Calculated properties

According to PBEsol, V<sub>2</sub>WGe<sub>2</sub>Si<sub>4</sub> (space group C222) has a density of states within about 0.2 eV of the Fermi energy of 0.450 states/eV per atom, a polycrystalline shear modulus in the Voigt-Reuss-Hill approximation of 148.1 GPa, a Hill-averaged Young's modulus of 352.0 GPa, a Poisson's ratio from the Hill-averaged bulk and shear moduli of 0.189, a longitudinal acoustic velocity (polycrystalline average) of 7.168 km/s and an isotropic aggregate V<sub>S</sub> of 4.440 km/s.

At the PBEsol level, Au<sub>2</sub>In<sub>2</sub>SnSb (space group R3m) shows a density of states within about 0.2 eV of the Fermi energy of 0.336 states/eV per atom.

At the HSE06 level, In<sub>2</sub>S (space group Cmcm) (-4.5% biaxial strain in (001), no Poisson relaxation) shows a density of states within about 0.2 eV of the Fermi energy of 0.174 states/eV per atom, a strain-induced change in total energy of 46.78 meV/atom and an average in-plane normal stress (+ tensile, − compressive) of -7.667 GPa.

Measurements on unstrained LaGaO3 (R-3c) find a volume of 11.91 Å³/atom (diffraction). At the PET-OMAD-S (machine-learned potential) level, rhombohedral LaGaO3 (space group R-3c) (-2% uniaxial strain along [0001]) shows a volume per atom of 11.8 Å³/atom.

According to r2SCAN, AuAgS<sub>4</sub> (space group P2/c) has a mass per unit volume of 5.747 g/cm3, a mean nearest-neighbour (NN) spacing of 2.188 Å, a unit-cell parameter a of 8.046 Å, a cell parameter along the b axis of 4.242 Å, a c-axis lattice parameter of 8.648 Å and an angle β between the conventional lattice vectors a and c of 122.0 deg.

According to HSE06, In<sub>4</sub>N<sub>2</sub>PSb (space group P3m1) ((0001)-plane biaxial strain: -3%) has a calculated band gap of 0.00 eV.

When unstrained Co2MnGa (L21, Fm-3m) is measured, the ordered moment is 3 μB (for Mn). According to HSE06, Heusler Co2MnGa (space group Fm-3m) (+2% biaxial strain in the (111) plane, other dimensions held) has a density of states within about 0.2 eV of the Fermi energy of 0.244 states/eV per atom, a spin polarization around the Fermi energy of 2.21 % and a maximum atom-resolved spin moment of 4.055 Bohr magnetons.

According to MS-B86bl, Ca2GaAl (space group Cmcm) has a formation energy from the elements of -0.31 eV atom⁻¹.

At the r2SCAN level, RbTlHfF6 (space group P312) shows a calculated direct band gap of 5.557 eV.

At the MVS level, AlSiTe<sub>3</sub> (space group C2/m) (remark: doubtful) shows a m<sub>h</sub>* (harmonic average over directions) of 0.619 m₀.

According to HSE06, InSb<sub>2</sub>O<sub>4</sub>Br (space group P4/mmm) has a volume per atom of 15.7 Å³/atom.

At the PBEsol level, Zr<sub>2</sub>PdSb<sub>3</sub> (space group P-4m2) shows a resistivity ρ at 300 K of 39.2 μΩ-cm.